crystal & space group & system & functional & remark & result & experiment \\
\hline
SnGeSeS₃ & P1, No. 1 & - & HSE06@PBE & - & computed energy gap 2.72 eV & - \\
ZrPI & - & sheet & PBEsol & - & hole conductivity effective mass (directional harmonic mean) 0.326 m_0 & - \\
SnHf5N8 & R-3m & -3% biaxial strain in the (0001) plane & PBE & - & volume per atom 12.9 Å^3/atom & - \\
Pb6SeS2Te3 & P31m & - & PBE+rVV10L & - & computed energy gap 0.98 eV & - \\
hexagonal GdCl₃ & - & - & PBEsol & - & magnetization M 1.75 μ_B/atom & saturation moment per atom 1.75 μB \\
Bi₃Cu₃Sn₂ & Pmm2, No. 25 & - & vdW-DF-C09 & doubtful: it relaxed to a cell whose proportions differ from the given one's by over 8% & DOS within ~0.2 eV of EF 0.427 states/eV per atom & - \\
MoSSe & P-3m1 & - & PBE0 & - & computed energy gap 1.77 eV & MoSSe (Janus 1H monolayer, P3m1): optical gap 1.75 eV (monolayer, 77 K, photoluminescence) \\
1T-SnS₂ & - & [11-20]–[1-100] shear strain: +4.5% & PBE+D3(BJ) & - & strain energy per atom 6.633 meV/atom; shear stress component 2.101 GPa & - \\